Computed values

Task: estimate the DFT-r2SCAN result for CaGaSiH in No. 156 (ε_biax = +3% in the (0001) plane).
Answer: calculated smallest direct gap 1.240 eV

Task: estimate the B3LYP result for Cd₂ZnSeTe₂ in No. 119.
Answer: calculated smallest direct gap 1.803 eV

Task: estimate the PBE0 result for rutile GeO₂ in No. 136 (ε_biax = +1% in the (001) plane).
Answer: calculated smallest direct gap 4.229 eV
As measured, unstrained GeO2 (rutile, P42/mnm) has a band gap of 4.6 eV (single crystal, spectroscopic ellipsometry).

Task: estimate the HSE06@PBE result for ZnTe in F-43m.
Answer: calculated smallest direct gap 2.213 eV
When ZnTe (F-43m) is measured, the band gap is 2.25 eV (cubic, 300 K).

Q: What does GW (G0W0 from PBE) give for zinc-blende AlP?
A: The calculated smallest direct gap is 4.205 eV.
Measurements on it find a smallest direct gap of 3.6 eV (cubic, 4.2 K, at Γ point).

Task: estimate the DFT (LDA) result for 2H-YCuO₂ in No. 194.
Answer: calculated smallest direct gap 2.775 eV

Q: What does DFT-HSE06 give for Cu₃NbSe₄ in No. 215 (lattice fixed to that of Cu₃NbS₄)?
A: The calculated smallest direct gap is 2.554 eV.
In the lab, unstrained Cu3NbSe4 (P-43m) shows a smallest direct gap of 2.45 eV (powder, optical absorption).

Q: What does HSE06@PBE give for cubic GaP (lattice fixed to that of AlP)?
A: The calculated smallest direct gap is 2.635 eV.
Measurements on unstrained GaP (F-43m) find a smallest direct gap of 2.9 eV (0 K).

Task: estimate the PBEsol0 result for K₂AuP in No. 63.
Answer: calculated smallest direct gap 1.974 eV

Q: What does HSE06@PBE give for CdZnSe₂ in No. 156?
A: The calculated smallest direct gap is 1.638 eV.
In experiments on CdZnSe2 (alloy, F-43m), the band gap is 2.1 eV (experimental value quoted from Adachi's 2009 compilation).

Q: What does HSE06@PBE give for NaCl-type SrS (under uniaxial strain of +1.2% in the [111] direction)?
A: The calculated smallest direct gap is 3.978 eV.
Experimentally, unstrained SrS (NaCl structure, Fm-3m) has a smallest direct gap of 4.83 eV (2 K, at X).

Q: What does DFT-PBE give for AlBP₂ in No. 156 (ε_biax = -0.5% in the (11-20) plane)?
A: The calculated smallest direct gap is 1.175 eV.